Calculated properties

BaZnSi in C2/m
functional: hybrid DFT (HSE06)
theoretical band gap: 0.00 eV

NbWMo4 in C2/m
functional: DFT (r2SCAN)
interband ε2 (0.5 eV): 39
interband ε2 (0.75 eV): 22
interband ε2 (1 eV): 25
interband ε2 (1.25 eV): 30
interband ε2 (1.5 eV): 31
interband ε2 (2 eV): 27

Ca$_3$Pt$_4$Ga$_2$ in C2/m
functional: DFT (r2SCAN)
states at the Fermi level per eV per atom of its element (Ca 3d): 0.21
states at the Fermi level per eV per atom of its element (Pt 5d): 0.21
states at the Fermi level per eV per atom of its element (Ga 4s): 0.076
states at the Fermi level per eV per atom of its element (Ga 4p): 0.66

Sc$_8$P$_3$OS$_4$ in R$\bar{3}$m
functional: DFT (r2SCAN)
width of hyperbolic range: 0.00 eV
mean interband ε2 from 800 to 2500 nm: 10

BaCaTe$_2$ in R$\bar{3}$m
functional: r2SCAN+rVV10
volume: 37.3 Å³ per atom

RbTbCdBr$_6$ in P$\bar{3}$1c
functional: r2SCAN+rVV10
energy of formation: -1.74 eV per atom

Sc$_2$MgRh$_4$Al in P4/mmm
functional: DFT (r2SCAN)
states at the Fermi level per eV per atom of its element (Sc 3d): 0.31
states at the Fermi level per eV per atom of its element (Rh 4d): 0.20
states at the Fermi level per eV per atom of its element (Al 3p): 0.32

Au$_2$BiSb in R$\bar{3}$m
functional: r2SCAN+rVV10
electrons per atom (filled shells, Au 5d): 9.6
band centre from the Fermi level (filled shells, Au 5d): -4.85 eV
electrons per atom (filled shells, Bi 6s): 1.9
band centre from the Fermi level (filled shells, Bi 6s): -11.08 eV
electrons per atom (filled shells, Bi 6p): 3.2
band centre from the Fermi level (filled shells, Bi 6p): -3.34 eV

La$_2$Au$_6$Al in P$\bar{3}$m1
functional: DFT (r2SCAN)
volume: 21.6 Å³ per atom

Cr(SO$_4$)F in C2/c
functional: r2SCAN+U shifted to the HSE06 gap
onset of direct absorption at 1 per μm: 4.92 eV
theoretical onset above band gap: 0.21 eV
onset of direct absorption at 10 per μm: 5.77 eV
direct absorption at 589 nm: 0.00 per μm
efficiency of an ideal solar cell 0.5 μm thick by direct absorption: 0.0 %

ScV2O6 in Cm
functional: r2SCAN+U
electron mass (along b): 4.8 m_e
electron mass (at 4° from a): 13 m_e
electron mass (at 4° from the normal to the ab plane): 42 m_e

Ti$_2$W$_3$Si$_4$ in P2$_1$/c
functional: DFT (r2SCAN)
nearest neighbours (Si–Si): 2.41 Å
nearest neighbours (W–Si): 2.43 Å
nearest neighbours (Ti–Si): 2.59 Å

Rb2LiGaBi2 in Ibam
functional: r2SCAN + spin-orbit coupling
valence spin splitting: 0.00 meV
valence spin splitting coefficient α: 0.00 eV Å
conduction spin splitting: 0.00 meV
conduction spin splitting coefficient α: 0.00 eV Å

K$_4$Li$_2$TiGe$_4$O$_{13}$ in P4nc
functional: DFT (r2SCAN)
gap slope with pressure: 96.3 meV/GPa
theoretical gap slope with log volume: -4.87 eV
theoretical least direct gap slope with log volume: -4.36 eV
hydrostatic bulk modulus: 50.6 GPa

CaAgSb in P6$_3$mc
functional: r2SCAN+rVV10 shifted to the HSE06 gap
refractive index at long wavelengths: 3.60
electronic permittivity: 13.0
refractive index at 589 nm: 4.38
birefringence at long wavelengths: 0.051
birefringence at 589 nm: 0.099
onset of direct absorption at 1 per μm: 1.27 eV

NiPt2Se4 in Fd-3m
functional: DFT (r2SCAN)
plasma frequency: 1.44 eV
rms Fermi velocity: 2.48 ×10⁵ m/s
resistivity times mean free path: 66.3 ×10⁻¹⁶ Ω m²

Cs$_3$Ag$_2$PdBr$_9$ in P$\bar{3}$m1
functional: r2SCAN+rVV10
permittivity at 633 nm (ε1): -1.5
permittivity at 633 nm (ε2): 3.1

TaC$_{10}$N$_2$H$_{10}$Cl$_4$ in C2/m
functional: r2SCAN+rVV10
electron mass (at 28° from [101]): 6.4 m_e
electron mass (along b): 9.8 m_e

GdScO3 in R-3
functional: r2SCAN shifted to the HSE06 gap
refractive index at long wavelengths: 1.99
electronic permittivity: 3.97
refractive index at 589 nm: 2.03
birefringence at long wavelengths: 0.049
birefringence at 589 nm: 0.052
Abbe number: 41
measured: GdScO3 (Pnma): refractive index 2.17 (film, ellipsometry at 400 nm)

ThTcAsN in P4/nmm
functional: DFT (r2SCAN)
absorption of a small sphere in water (400 to 700 nm): 13 μm²/μm³
absorption of a small sphere in water (700 to 1350 nm): 4.3 μm²/μm³

RhCuAl2 in Cmme
functional: DFT (r2SCAN)
width of hyperbolic range: 0.00 eV
mean interband ε2 from 800 to 2500 nm: 15

CaAu$_4$ZnIn$_2$ in R$\bar{3}$m
functional: DFT (r2SCAN)
mean Bader charge (Ca): 1.45 e
mean Bader charge (Au): -0.82 e
mean Bader charge (Zn): 0.62 e
mean Bader charge (In): 0.61 e

K$_2$MnGeBr$_6$ in R$\bar{3}$
functional: r2SCAN+U+rVV10 shifted to the HSE06 gap
refractive index at 589 nm (across c): 2.17
refractive index at 589 nm (along c): 2.14

SrEuH$_2$Cl$_2$ in P4mm
functional: DFT (r2SCAN)
gap slope with pressure: -62.0 meV/GPa
theoretical gap slope with log volume: 2.71 eV
theoretical least direct gap slope with log volume: 2.55 eV
log moment slope with log volume: 0.00
hydrostatic bulk modulus: 43.8 GPa

La$_4$AgGa in P4/mcc
functional: DFT (r2SCAN)
theoretical band gap: 0.00 eV

PtAu2Ga2Sn2 in C2/m
functional: DFT (r2SCAN)
width of hyperbolic range: 0.00 eV
mean interband ε2 from 800 to 2500 nm: 48

Lu$_3$GaSe$_2$ in Immm
functional: DFT (r2SCAN)
resistivity times mean free path along worst axis: 52.4 ×10⁻¹⁶ Ω m²

Ir$_2$TaIn in P4/mmm
functional: DFT (r2SCAN)
absorption of a small sphere in water (400 to 700 nm): 13 μm²/μm³
absorption of a small sphere in water (700 to 1350 nm): 5.5 μm²/μm³

MgHfIrZn in F$\bar{4}$3m, 193Ir Mössbauer parameters
functional: DFT (r2SCAN)
isomer shift against Ir metal (Ir): 1.59 mm/s
quadrupole splitting (Ir): 0.00 mm/s

TiV3O8 in P1
functional: r2SCAN+U
other spins edge below the valence band top: 2.18 eV
other spins edge above the conduction band bottom: 0.85 eV

Fr2LiPuBr6 in Fm-3m
functional: r2SCAN+U
volume: 35.9 Å³ per atom

La4Ce3TbN8 in R-3m
functional: hybrid DFT (HSE06)
remark: 4f moments left out
sizes of the largest moments within atomic spheres (Ce): 0.80 μB